DFT results

We ran r2SCAN on ordered K₀.₂₅Na₀.₇₅I (#221) and found that its mean electron effective mass is 0.30 electron masses. We ran PBEsol on LiF (uniaxial strain ∥ [001]: +1.5%) (remark: doubtful) and found that its mean electron effective mass is 0.88 electron masses. When NaNCO (R3m) (-1.2% biaxial strain in the (0001) plane) is calculated with PBEsol, the energy relative to the unstrained cell is 0.701 meV/atom and the mean in-plane stress, positive in tension is -0.487 GPa. When bcc Ca is calculated with PBE, the density of states within about 0.2 eV of the Fermi level is 1.540 states/eV per atom, the mean Fermi velocity is 3.074 10⁵ m/s, the Drude plasma energy (mean over directions) is 3.374 eV and the resistivity times mean free path, ρλ (mean over directions) is 14.46 10⁻¹⁶ Ω m². We ran revPBE on ordered Li₂Se₀.₅S₀.₅ (#166) (superlattice, 1/1 stacking) and found that its mean electron effective mass is 0.39 electron masses. We ran PBEsol on RuNiSi2 (P4/mmm) and found that its elastic Debye temperature is 477.9 K. When hexagonal WN (#187) is calculated with PBEsol, the resistivity times mean free path, ρλ (in the basal plane) is 5.393 10⁻¹⁶ Ω m² and the resistivity times mean free path, ρλ (along c) is 4.810 10⁻¹⁶ Ω m². We ran WC on AuGa2 (Fm-3m) and found that its volume is 19 Å³ per atom. As measured, AuGa2 (Fm-3m) has a volume of 18.57 Å³/atom (diffraction).